DFT results

Formula	Symmetry	Case	measured	Theory	Remark	Result
BiSb3Se2Te4	Cm	sheet, 1 layer	-	PBE+D3(BJ)	-	electron affinity 4.31 eV
fcc protactinium	-	-	-	r²SCAN	-	lattice parameter a 4.651 Å
PdNiGeSi	Pmm2	-	-	GGA-PBEsol	doubtful: it includes the strain energy of another functional's geometry	formation energy from the elements -0.39 eV atom⁻¹
Sr$_{2}$Sc$_{2}$CAs$_{2}$	P-6m2	neutral Sr-site vacancy (V$_{\mathrm{Sr}}$), 28-site supercell	-	GGA-PBEsol	-	DOS within ~0.4 eV of E$_{F}$ 0.415 states/eV per atom
K$_{4}$CdAs$_{2}$	R-3m	substitutional Sr on the K site (Sr$_{\mathrm{K}}$) (10-fold site), site fraction 1/16	-	GGA-PBEsol	-	ΔE$_{sub}$ -0.39 eV
Ru4GeSi3	R3	-	-	r²SCAN	-	lattice parameter a 6.685 Å; unit cell dimension c 8.293 Å
tetradymite-type Sb2SeTe2	R-3m	sheet, 1 layer	-	PBE+D3(BJ)	-	electron affinity 4.19 eV
Ge$_{4}$OS$_{3}$	Pm	substitutional In on the Ge site (In$_{\mathrm{Ge}}$) (site 2 of 4), 12.5% In-doped	-	rev-vdW-DF2	-	lattice parameter a 4.636 Å; b-axis lattice constant 3.627 Å; unit cell dimension c 9.700 Å; avg. dopant–NN distance (3 neighbors) 2.600 Å; change in cell volume per atom 2.928 %
ordered Al$_{0.5}$In$_{0.25}$Ga$_{0.25}$Te$_{0.5}$Se$_{0.5}$	C2	-	-	AM05	doubtful: the cell and its end members may not have kept one structure	mixing enthalpy with respect to C2 In$_{3}$GaTe$_{2}$Se$_{2}$ and C2 Al$_{3}$GaTe$_{2}$Se$_{2}$ -56.74 meV atom⁻¹
MoNbS4	P-6m2	neutral Nb vacancy, under -1.2% of biaxial strain in the (0001) plane, 24-atom cell	-	r²SCAN+D3(BJ)	-	DOS within ~0.4 eV of E$_{F}$ 0.251 states/eV per atom
TaC	P63mc	neutral Ta vacancy (site 1 of 2), 32-atom cell, Ta-rich	-	r²SCAN	-	ΔE$_{f}$ 4.12 eV
Li6Sb2SeS5	P1	-	-	GGA-PBEsol	-	directional harmonic mean hole mass ⟨1/m$_{h}$*⟩⁻¹ 1.021 mₑ; mixing enthalpy with respect to R-3 Li$_{3}$SbS$_{3}$ and R-3 Li$_{3}$SbSe$_{3}$ 2.511 meV atom⁻¹
chalcopyrite copper indium diselenide	I-42d	neutral In antisite on the Cu site (In$_{\mathrm{Cu}}$), 32-site supercell	-	DFT-LDA	-	calculated energy of the lowest unoccupied state relative to the highest occupied state 0.000 eV
RbFeS$_{2}$	C2/c	(001)-oriented surface, 4.8 Å thick	-	GGA-PBEsol	-	mean nearest-neighbour (NN) spacing 2.411 Å; z$_{max}$ − z$_{min}$ of the slab's atomic positions 3.532 Å; shortest interatomic distance 2.061 Å
Au (gold)	-	-	a = 4.08 Å (fcc), density 19.3 g/cm³ (native gold)	r²SCAN	-	lattice parameter a 4.124 Å; crystal density 18.65 g/cm^3; mean nearest-neighbour (NN) spacing 2.916 Å; avg. distance from Au to its 12 NNs 2.916 Å
SbAs (antimony arsenide)	R3m	(11-20)-oriented surface, 14.2 Å thick	bulk SbAs (R3m): band gap 0 eV (metallic, no gap)	r²SCAN	doubtful: the gap is so narrow that the bands may be crossed or inverted	calculated band-gap energy 0.14 eV
ordered PbS$_{0.5}$Se$_{0.5}$	R-3m	(11-20)-oriented surface, 4.2 Å thick	bulk PbS0.5Se0.5 (alloy, Fm-3m): band gap 0.33 eV (300 K)	LAK	-	calculated band-gap energy 1.97 eV
AlSb	I-4m2	under +1.6% of biaxial strain in the (001) plane	-	GGA-PBEsol	-	lattice parameter a 4.425 Å; unit cell dimension c 6.055 Å
ordered Cs$_{0.5}$Rb$_{0.5}$Sb$_{2}$S$_{4}$	P1	-	-	PET-MAD-S 1.6+D3(BJ) (machine-learned potential)	doubtful: it relaxed to a cell whose proportions differ from the given one's by over 8%	cell volume per atom 27.5 Å^3/atom
WMoSi4	Cmmm	(100) surface, 4.6 Å film	-	GGA-PBE	-	mean nearest-neighbour (NN) spacing 2.535 Å; z$_{max}$ − z$_{min}$ of the slab's atomic positions 2.494 Å; shortest interatomic distance 2.530 Å
fluorite-type cobalt disilicide	-	-	-	r²SCAN	-	DOS within ~0.4 eV of E$_{F}$ 0.340 states/eV per atom
ordered ZnS$_{0.25}$Se$_{0.5}$Te$_{0.25}$	P3m1	(11-20)-oriented surface, 8.2 Å thick	-	GGA-PBEsol	-	electron affinity 3.75 eV
ordered Mg$_{0.4}$Cd$_{0.4}$Zn$_{0.2}$Te	Cm	neutral Cd-site vacancy (V$_{\mathrm{Cd}}$) (site 1 of 2), 30-site supercell	-	PBEsol+D3	doubtful: the moment doesn't fit the electron count, so bands are partly filled on this k-mesh	net magnetic moment of the simulation cell (spin only) 0.935 μB; maximum local spin moment 0.410 μB
HfSiC$_{2}$	R3m	(11-20)-oriented surface, 9.9 Å thick	-	HSE06@PBE	-	calculated minimum direct band gap 1.688 eV
Ta (tantalum)	-	slab cut parallel to the (111) plane, thickness ≈ 10 Å	-	GGA-PBE	-	lattice parameter a 4.695 Å; mean nearest-neighbour (NN) spacing 2.734 Å; z$_{max}$ − z$_{min}$ of the atomic positions 8.024 Å
PtAgCu$_{2}$	Pmm2	(110)-oriented surface, 8.8 Å thick	-	r²SCAN	-	electron work function 4.87 eV
Sn$_{2}$InSbSe$_{5}$	Cm	-	-	GGA-PBEsol	-	DOS within ~0.4 eV of E$_{F}$ 0.271 states/eV per atom; mixing enthalpy with respect to Cm Sn$_{2}$Sb$_{2}$Se$_{5}$ and Cm Sn$_{2}$In$_{2}$Se$_{5}$ 6.904 meV atom⁻¹
IrCo2Ni	P21/m	(100) surface, 15.4 Å film	-	GGA-PBE	-	DOS within ~0.2 eV of E$_{F}$ 1.252 states/eV per atom; spin polarization ratio near the Fermi energy -40.73 %; maximum local spin moment 2.026 μB
InGaS$_{2}$Te	Imm2	(010)-oriented surface, 11.2 Å thick	-	r²SCAN	doubtful: the cell's symmetry or starting geometry may have kept it from a lower structure	electron work function 5.57 eV
BiAsSeTe$_{2}$	R3m	free-standing 2D crystal, layer count 3	-	DFT-LDA	-	calculated band-gap energy 0.34 eV
ordered Sn$_{0.4}$Si$_{0.1}$Ge$_{0.5}$	R3m	substitutional N on the Ge site (N$_{\mathrm{Ge}}$) (next to 3 Ge and 1 Sn), 6.67% N-doped	-	GGA-PBEsol	-	DOS within ~0.4 eV of E$_{F}$ 0.215 states/eV per atom
ordered Mg$_{0.5}$Cd$_{0.5}$Ag	Fm-3m	(110)-oriented surface, 9.3 Å thick	-	r²SCAN	doubtful: it includes the strain energy of another functional's geometry	γ$_{surf}$ 0.87 J m⁻²